Computed values

compound; symmetry; system; theory; result; experimental value
Heusler Rh2MnGe; Fm-3m; -; r²SCAN; theoretical band gap 0.00 eV; -
rhombohedral SrBi2Po4; R-3m; -; r²SCAN; net moment 0.00 μB/atom; -
trigonal Zr3NbGa2; P-3m1; -; r²SCAN with the coupling to phonons; Sommerfeld coefficient γ in r2SCAN 17.04 mJ/(mol K²); -
Sr2UN3Cl; P-6m2; temperature: 300; r²SCAN; "lattice thermal conductivity in its best direction at 300 K by the Boltzmann equation in r2SCAN 6.57 W/(m K); mean lattice thermal conductivity with one isotope of each element at 300 K by the Boltzmann equation in r2SCAN 5.15 W/(m K); share of the heat-carrying phonons' scattering that is by four-phonon collisions at 300 K by the Boltzmann equation in r2SCAN 10 %; free path beyond which half of the heat is carried at 300 K by the Boltzmann equation in r2SCAN 26.4 nm"; -
LiPt3Sn2; R-3m; -; r²SCAN; energy of formation -0.57 eV/atom; -
wolframite InTaO4; P2/c; temperature: 300, bands: hse06, carriers: holes, doping: 19; strained cells' levels (r²SCAN, without spin-orbit coupling); holes' deformation potential 1.9 eV; -
MoCd4S2; P3m1; -; r²SCAN+rVV10; volume 20.1 Å³/atom; -
hexagonal Ca3SiO; P63/mmc; -; HSE; "theoretical least direct gap 1.30 eV; density 2.57 g/cm³"; Ca3SiO (Pnma): band gap = 0.87 eV (powder, diffuse reflectance)
hexagonal Ta2CrB6; P6/mmm; -; GGA-PBEsol; volume 8.6 Å³/atom; -
orthorhombic ZnGa2Se4; Pmm2; -; r²SCAN; theoretical band gap 0.76 eV; "ZnGa2Se4 (phase not stated): band gap = 2.2 eV (298 K, approximate; structure uncertain)"
cubic Ba2PdTiO6; Fm-3m; -; r²SCAN; "electronic permittivity 8.88; lowest optical vibration 133 cm⁻¹; highest vibration at Γ, with the longitudinal shift 716 cm⁻¹; largest principal refractive index 2.98; largest principal Born charge of Ti 9.38 e"; -
rhombohedral RbBiTe2; R-3m; -; HSE; theoretical band gap 1.55 eV; -